First-principles data

[GGA-PBEsol] Ta2NbC3 in C2/m, S substituting for C (site 2 of 2), 1 in 15: density of states within about 0.4 eV of the Fermi level = 0.346 states/eV per atom
[DFT-LDA] SnSi2CGe2 in Cm, bismuth on the tin site (Bi_Sn) (next to 2 C), doped with 16.7% bismuth: density of states within about 0.4 eV of the Fermi level = 0.186 states/eV per atom
[r²SCAN] Ti2CN in R-3m, tungsten on the titanium site (W_Ti) (next to 6 N), doped with 6.25% tungsten: density of states within about 0.4 eV of the Fermi level = 0.318 states/eV per atom
[DFT-LDA] HfScN2 in P4/mmm: density of states within about 0.4 eV of the Fermi level = 0.196 states/eV per atom, highest zone-centre vibration of the computed cell = 535.1 cm⁻¹, energy of mixing from HfN and ScN in the Fm-3m structure = -90.78 meV/atom
[GGA-PBEsol] NiCo2S4 in I41/amd, Pt substituting for Ni, 1 in 4: density of states within about 0.4 eV of the Fermi level = 0.512 states/eV per atom
[PW91] Ru in Cmcm: density of states within about 0.4 eV of the Fermi level = 0.859 states/eV per atom
[r²SCAN] Cr2Ti2ZrN5 in R3m, nickel on the chromium site (Ni_Cr) (site 1 of 2), 1 out of 8: density of states within about 0.4 eV of the Fermi level = 0.256 states/eV per atom, spin polarisation near the Fermi level = -15.59 %, net spin moment of the cell = 19.33 μB, largest spin moment on one atom = 2.317 μB
[GGA-PBEsol] NbSiC2 in P3m1, antimony on the silicon site (Sb_Si) (site 1 of 3), 1 out of 9: density of states within about 0.4 eV of the Fermi level = 0.365 states/eV per atom
[r²SCAN] NbTaN in P31m, chlorine on the nitrogen site (Cl_N) (site 2 of 2), 1 out of 9: density of states within about 0.4 eV of the Fermi level = 0.477 states/eV per atom
[DFT-LDA] NiSi in Pmmn, at a (001) biaxial strain of +0.75%: density of states within about 0.4 eV of the Fermi level = 0.294 states/eV per atom
[revPBE] Cu: density of states within about 0.4 eV of the Fermi level = 0.319 states/eV per atom, shear modulus (Hill average) = 43.35 GPa, Young's modulus (Hill average) = 116.8 GPa, elastic constant C11 = 151.2 GPa, elastic constant C12 = 116.0 GPa, elastic constant C44 = 78.06 GPa; vs expt.: shear modulus 46 GPa (298 K, annealed), Young's modulus 117 GPa (fcc), C11 176.2 GPa (single crystal, extrapolated to 0 K), C12 121.4 GPa (fcc), C44 75.39 GPa (single crystal, 300 K)
[revTPSS] PdSbSe in P213: density of states within about 0.4 eV of the Fermi level = 0.411 states/eV per atom
[r2SCAN+rVV10] NbWSe3Te in P3m1, Sb substituting for Se (site 3 of 3), 1 in 12 (remark: doubtful: the average over energy may be far from the value at the Fermi level itself, and can even change the other way): density of states within about 0.4 eV of the Fermi level = 0.549 states/eV per atom
[GGA-PBE] TiRbPBr2 in P-6m2, neutral bromine-on-phosphorus antisite defect (Br_P), calculated in a cell of 35 atoms: density of states within about 0.4 eV of the Fermi level = 0.288 states/eV per atom
[WC] orthorhombic NiTiSi in Pnma: density of states within about 0.4 eV of the Fermi level = 0.561 states/eV per atom
[r²SCAN] AuSb2 in Pa-3: density of states within about 0.4 eV of the Fermi level = 0.402 states/eV per atom